{"compound": "ScRu2Sb", "space_group": "Fm-3m", "method": "r2SCAN+rVV10", "mean atomic volume [Å³/atom]": 15.8}
{"compound": "NdHfN2", "space_group": "Fd-3m", "method": "PBE", "mean atomic volume [Å³/atom]": 14.1}
{"compound": "TlAuI4", "space_group": "C2/c", "method": "r2SCAN+rVV10", "mean atomic volume [Å³/atom]": 38.1}
{"compound": "NbMo3", "space_group": "Immm", "method": "r²SCAN", "mean atomic volume [Å³/atom]": 16.2}
{"compound": "Ta3Re2Ir", "space_group": "P-3m1", "method": "PBE", "mean atomic volume [Å³/atom]": 16.4}
{"compound": "Ba4P2Te", "space_group": "R-3m", "method": "r2SCAN+rVV10", "mean atomic volume [Å³/atom]": 38.9}
{"compound": "YZrGe", "space_group": "P4/nmm", "method": "r²SCAN", "mean atomic volume [Å³/atom]": 23.2}
{"compound": "Cs4Pb9", "space_group": "I4mm", "method": "PBE", "mean atomic volume [Å³/atom]": 49.7}
{"compound": "TlNiCl3", "space_group": "Pm-3m", "method": "PBE0", "mean atomic volume [Å³/atom]": 22.9}
{"compound": "Na2LiBN2", "space_group": "P42/mnm", "method": "r²SCAN", "mean atomic volume [Å³/atom]": 12.7}
{"compound": "RbReF5", "space_group": "C2/m", "method": "r²SCAN", "mean atomic volume [Å³/atom]": 15.9}
{"compound": "LiVF4", "space_group": "P21/c", "method": "r2SCAN+U", "mean atomic volume [Å³/atom]": 10.9}
{"compound": "ScRe", "space_group": "P4/nmm", "system": "ISPIN = 1", "method": "r²SCAN", "mean atomic volume [Å³/atom]": 19.4}
{"compound": "CsY(CN2)2", "space_group": "R-3m", "method": "r2SCAN+rVV10", "mean atomic volume [Å³/atom]": 17.2}
{"compound": "MnCl3", "space_group": "R-3c", "method": "r2SCAN+rVV10", "mean atomic volume [Å³/atom]": 21.1}
{"compound": "Rb3AlF6", "space_group": "C2/m", "method": "r²SCAN", "mean atomic volume [Å³/atom]": 17.3}
{"compound": "Na2VCl4", "space_group": "Cmmm", "method": "r2SCAN+U", "mean atomic volume [Å³/atom]": 24.0}
{"compound": "Ba2CrMoO6", "space_group": "Fm-3m", "method": "r²SCAN", "mean atomic volume [Å³/atom]": 12.8}
{"compound": "RbLiB2O4", "space_group": "P21", "method": "r²SCAN", "mean atomic volume [Å³/atom]": 12.8}
{"compound": "La4Ir3", "space_group": "I-43d", "method": "PBE", "mean atomic volume [Å³/atom]": 26.1}
{"compound": "GdPdAl", "space_group": "P-62m", "method": "PBE", "mean atomic volume [Å³/atom]": 20.5}
{"compound": "ThOs2Si2", "space_group": "I4/mmm", "method": "r²SCAN", "mean atomic volume [Å³/atom]": 17.4}
{"compound": "KTcO(PO4)", "space_group": "C2/c", "method": "r²SCAN", "mean atomic volume [Å³/atom]": 12.5}
{"compound": "Li3Ag2FeCl8", "space_group": "C2/m", "method": "r2SCAN+U", "mean atomic volume [Å³/atom]": 20.9}
{"compound": "LaBe2B2", "space_group": "I4/mmm", "method": "r²SCAN", "mean atomic volume [Å³/atom]": 12.1}
{"compound": "SnSb3", "space_group": "R-3m", "method": "r²SCAN", "mean atomic volume [Å³/atom]": 30.9}
{"compound": "V4C3", "space_group": "C2/c", "method": "r²SCAN", "mean atomic volume [Å³/atom]": 10.0}
{"compound": "Eu2Be3SiP2", "space_group": "P3m1", "method": "r²SCAN", "mean atomic volume [Å³/atom]": 17.8}
{"compound": "Rb3CrF7", "space_group": "P4/mbm", "lab value": "volume = 17.53 Å³/atom (diffraction)", "method": "r2SCAN+U", "mean atomic volume [Å³/atom]": 17.2}
{"compound": "TiNiGe", "space_group": "R-3m", "method": "r²SCAN", "mean atomic volume [Å³/atom]": 14.6}
{"compound": "CoIn2", "space_group": "Fddd", "lab value": "volume = 18.46 Å³/atom (diffraction)", "method": "PBE", "mean atomic volume [Å³/atom]": 18.7}
{"compound": "YMnFeO4", "space_group": "C2/m", "method": "r²SCAN", "mean atomic volume [Å³/atom]": 12.7}